First-principles data

We ran r²SCAN+rVV10 on KReCl6 (F-43m) and found that its avg. Bader vol. (K) is 20.9 Å^3, its avg. Bader vol. (Re) is 12.3 Å^3 and its avg. Bader vol. (Cl) is 29.3 Å^3. When VAuGa intermetallic (P4/nmm, no. 129) is calculated with r2SCAN, the abs(m_spin) on V (SOC) is 1.38 μ_B. When zinc cobalt fluoride (ZnCoF6) (P-31c, no. 163) is calculated with r²SCAN+U, the ab-plane hole mass is 14 mₑ and the m*h,∥c is 16 mₑ. We ran r2SCAN on CaSi2O5 (P-1, no. 2) and found that its silicon 3p occupation number per atom is 0.9, its centroid of the occupied Si 3p PDOS (E_VBM = 0) is -5.20 eV, its oxygen 2p occupation number per atom is 5.2 and its centroid of the occupied O 2p PDOS (E_VBM = 0) is -2.96 eV. When CoPt12Sn3 intermetallic (P4/mmm, no. 123) is calculated with r2SCAN, the Vzz(Co) is -3.37 ×10²¹ V/m², the asymmetry parameter η of the Co EFG tensor is 0.00, the magnitude of e²qQ/h at the Co site is 34.2 MHz and the maximum cobalt nuclear quadrupole resonance (NQR) frequency is 7.33 MHz. We ran r2SCAN on Ba2(NO3)(OH)3 (P-62m, no. 189) and found that its Eg (r2SCAN, no SOC) is 3.24 eV. We ran r2SCAN on CdSiAsP (I2_12_12_1, no. 24) and found that its avg. Bader vol. (Cd) is 21.6 Å^3, its avg. Bader vol. (Si) is 11.1 Å^3, its avg. Bader vol. (As) is 29.3 Å^3 and its avg. Bader vol. (P) is 28.3 Å^3. We ran r²SCAN+rVV10 on InGa2Bi2 (P4/mbm) and found that its reflectance at 450 nm is 84 %, its reflectance at 550 nm is 82 %, its reflectance at 633 nm is 82 % and its reflectance at 650 nm is 81 %. When AuAsSe (Pca2_1, no. 29) is calculated with r²SCAN+rVV10, the Vzz(As) is 17.2 ×10²¹ V/m², the asymmetry parameter η of the As EFG tensor is 0.53, the magnitude of e²qQ/h at the As site is 130 MHz, the maximum arsenic nuclear quadrupole resonance (NQR) frequency is 67.8 MHz, the Vzz(Se) is -18.1 ×10²¹ V/m² and the asymmetry parameter η of the Se EFG tensor is 0.85. We ran r2SCAN on La3Tl2Sn5 (Cmmm) and found that its abs. cross section per particle volume (small sphere in water, 400–700 nm) is 16 μm²/μm³ and its abs. cross section per particle volume (small sphere in water, 700–1350 nm) is 4.4 μm²/μm³. When magnesium manganese fluoride (MgMnF6) (R-3, no. 148) is calculated with r²SCAN+U, the manganese 3d occupation number per atom is 4.5, the centroid of the occupied Mn 3d PDOS (E_VBM = 0) is -3.50 eV, the fluorine 2p occupation number per atom is 5.6 and the centroid of the occupied F 2p PDOS (E_VBM = 0) is -1.99 eV. When yttrium nickel gallium germanide (YNiGa3Ge) (I4mm, no. 107) is calculated with r2SCAN, the avg. Im ε_inter for λ from 800 to 2500 nm is 37. We ran r2SCAN on calcium silver oxide (CaAg3O4) (Pm-3n, no. 223) and found that its lightness (L*) is 53, its redness (a*) is -23, its CIE b* is 4 and its metric chroma C*ab is 23. When rubidium nickel chloride (RbNiCl3) (P6_3/mmc, no. 194) is calculated with r²SCAN+U shifted to the HSE06 gap, the refractive index in the long-wavelength limit is 1.74, the electronic dielectric constant is 3.02, the refractive index n (λ = 589 nm) is 1.77, the static electronic birefringence is 0.033, the birefringence (λ = 589 nm) is 0.037 and the Abbe number is 36. Experimentally, it has a refractive index of 1.693 (at 589 nm, in the basal plane, grain immersion in white light). We ran r2SCAN on calcium bismuth oxide (CaBi2O4) (Pnma, no. 62) and found that its first-neighbor distance r(Bi–O) is 2.16 Å and its first-neighbor distance r(Ca–O) is 2.43 Å. We ran r2SCAN on Ni5Ir (Cmmm) and found that its Ni 3d PDOS at EF (states/eV/Ni atom) is 1.11 and its Ir 5d PDOS at EF (states/eV/Ir atom) is 0.87. We ran r2SCAN on strontium ytterbium rhenium oxide (Sr2YbReO6) (Fm-3m, no. 225) and found that its unscreened Drude plasma frequency ħω_p is 1.60 eV, its lowest-energy plasmon is 1.34 eV, its width Δ(ħω) of the transparency band above the plasmon is 0.00 eV, its αs (opaque sample) is 78 %, its light transmittance τv of a 10 nm layer is 89 % and its avg. Im ε_inter for λ from 800 to 2500 nm is 4.3. When NbRhIrZn (I-4m2) is calculated with r2SCAN, the avg. Im ε_inter for λ from 800 to 2500 nm is 16. When copper indium sulfide (CuIn5S8) (F-43m, no. 216) is calculated with r2SCAN, the average volume per atom is 22.1 Å³/atom. We ran r2SCAN on calcium rhodium platinum antimonide (Ca2Rh3PtSb4) (P-4m2, no. 115) and found that its lightness (L*) is 73, its redness (a*) is 0.00, its CIE b* is 12 and its metric chroma C*ab is 12. When nickel germanide (NiGe) (C2/m, no. 12) is calculated with r2SCAN, the real part of the dielectric function at 633 nm is -1.5 and the ε2 at 633 nm is 19. When RhPtZnIn intermetallic (F-43m, no. 216) is calculated with r2SCAN, the abs. cross section per particle volume (small sphere in water, 400–700 nm) is 19 μm²/μm³ and the abs. cross section per particle volume (small sphere in water, 700–1350 nm) is 7.6 μm²/μm³. When PbBiO(PO4) (P-1, no. 2) is calculated with r2SCAN, the ratio of bulk modulus to shear modulus is 1.69, the longitudinal speed of sound is 3.35 km s⁻¹, the transverse speed of sound is 1.93 km s⁻¹, the mean acoustic wave velocity is 2.14 km s⁻¹, the Debye temperature (ΘD) is 257 K and the minimum lattice thermal conductivity is 0.65 W/(m·K). When sodium manganese iodide (Na2MnI5) (Cm, no. 8) is calculated with r2SCAN, the average on-site plus induced spin moment μs per Mn is 4 μ_B. We ran r2SCAN on cesium thallium oxide (Cs2Tl4O7) (P-31m, no. 162) and found that its Eg (r2SCAN, no SOC) is 0.40 eV. When PdCu2Zn intermetallic (I-4m2, no. 119) is calculated with r2SCAN, the spectral width of the hyperbolic regime is 0.00 eV and the avg. Im ε_inter for λ from 800 to 2500 nm is 17. When Ba3PtSn3 intermetallic (C2/m, no. 12) is calculated with r2SCAN, the intraband plasma frequency is 2.41 eV, the root-mean-square Fermi velocity is 3.91 ×10⁵ m/s, the resistivity–mean free path product (ρλ) is 36.0 ×10⁻¹⁶ Ω m², the smallest intraband plasma frequency is 1.35 eV, the ωp,max is 2.87 eV and the resistivity–mean free path product along the best axis is 24.4 ×10⁻¹⁶ Ω m². When Na3ScSb2Se6 (C2/m) is calculated with r²SCAN+rVV10, the VB1–VB2 splitting is 0.85 eV. We ran r2SCAN on manganese iron carbide (Mn5Fe5C4) (P1, no. 1) and found that its average volume per atom is 9.8 Å³/atom. When Sc6MgNi5 intermetallic (Cmmm, no. 65) is calculated with r2SCAN, the Sc 3d PDOS at EF (states/eV/Sc atom) is 0.56 and the Ni 3d PDOS at EF (states/eV/Ni atom) is 0.46. We ran r2SCAN on calcium gallium germanide (Ca3Ga2Ge2) (Immm, no. 71) and found that its lightness (L*) is 72, its redness (a*) is 0.00, its CIE b* is -4 and its metric chroma C*ab is 4. When sodium yttrium scandium telluride (Na2YScTe4) (P2/m, no. 10) is calculated with r²SCAN+rVV10 shifted to the HSE06 gap, the calculated onset energy in excess of the band gap Eg is 0.66 eV, the direct optical absorption onset E_onset at 10 μm⁻¹ is 2.47 eV, the 589 nm absorption coefficient due to k-conserving transitions is 0.52 per μm and the η_max of an ideal 0.5 μm thick solar cell (direct transitions only) is 15.3 %.